Calculated properties

According to SevenNet-l3i5 (machine-learned potential), Cs2AuBr [P4/mmm, no. 123] has a mean atomic volume of 42.8 Å³/atom.

At the r²SCAN level, CaZnGeS4 [I-4, no. 82] shows a mean atomic volume of 22.3 Å³/atom.

According to PBEsol+D3(BJ), Zn4SSeTe2 [P3m1] has a mean atomic volume of 23.5 Å³/atom.

According to PET-OMat-S (machine-learned potential), AlBN2 [R3m] (at 3 GPa) has a mean atomic volume of 8.2 Å³/atom.

At the Stillinger-Weber (force field) level, Cd5HgSe4Te2 [P3m1, no. 156] (ε_[11-20] = +4.5%, uniaxial) shows a mean atomic volume of 30.3 Å³/atom.

According to PBEsol, RbY2TlS4 [P-6m2] has a mean atomic volume of 25.7 Å³/atom.

According to r²SCAN, BeHgZn2S4 [I-42m, no. 121] has a mean atomic volume of 19.4 Å³/atom.

At the SCAN level, TiPtAl5 [P4/mmm, no. 123] shows a mean atomic volume of 16.1 Å³/atom.

At the MACE-MPA-0 (machine-learned potential) level, In2CuGa3O6 [C2/m] shows a mean atomic volume of 12.7 Å³/atom.

According to LDA, wurtz-stannite MgCu2SiS4 has a mean atomic volume of 17.9 Å³/atom. In experiments on it, the volume is 18.83 Å³/atom (293 K, diffraction).

According to vdW-DF3-opt2, Cr [Im-3m, no. 229] has a mean atomic volume of 11.3 Å³/atom. As measured, it has a volume of 11.99 Å³/atom (diffraction).

At the HSE06 level, CuHg2GaS4 [I-42m, no. 121] shows a mean atomic volume of 22.3 Å³/atom.

At the HSE06 level, CdPbBr6 [R-3, no. 148] shows a mean atomic volume of 31.9 Å³/atom.

At the LDA level, ZnIn2SnAs4 [I-42m, no. 121] shows a mean atomic volume of 25.7 Å³/atom.

According to r²SCAN+D3(BJ)-ATM+SOC, BaMg3La2 [P4/mmm, no. 123] (ε_[110] = -4.5%, uniaxial) has a mean atomic volume of 33.1 Å³/atom.

At the PET-MAD-S 1.6 (machine-learned potential) level, BaSrMoWO8 [I-4m2, no. 119] shows a mean atomic volume of 18.0 Å³/atom.

According to MACE-MPA-0 (machine-learned potential), Sn2PbSi [C2/m, no. 12] has a mean atomic volume of 32.5 Å³/atom.

At the LDA level, MgNiCuZn [F-43m, no. 216] shows a mean atomic volume of 12.4 Å³/atom.

According to r²SCAN, RbLi2Sb [Fm-3m, no. 225] has a mean atomic volume of 25.4 Å³/atom.

According to r²SCAN, Mg2SnPbS2Se2 [Cm] has a mean atomic volume of 23.2 Å³/atom.

At the PBEsol level, Zr2Ge [I4/mcm, no. 140] shows a mean atomic volume of 19.4 Å³/atom.

At the r²SCAN level, CaLaAuIn [F-43m] shows a mean atomic volume of 27.6 Å³/atom.

According to r²SCAN, CrVO4-type AlPO4 has a mean atomic volume of 9.6 Å³/atom. Experiment gives AlPO4 (P3221) a volume of 12.88 Å³/atom (298 K, diffraction).

According to r²SCAN, CsAgPo [P4/nmm, no. 129] ((001) biaxial strain, ε = +1%) has a mean atomic volume of 39.0 Å³/atom.